Simulation summary

AuGeAs2 (space group C2/m, #12) (-0.75% (010) biaxial strain) was studied in HSE, where its calculated VBM–CBM gap equals 0.00 eV.
Cs2NaFeCl6 double perovskite (space group Fm-3m) was studied in B1WC, where its calculated VBM–CBM gap equals 2.68 eV. As measured, it has an optical gap of 2.48 eV (at 90 K, by optical absorption, on a single crystal).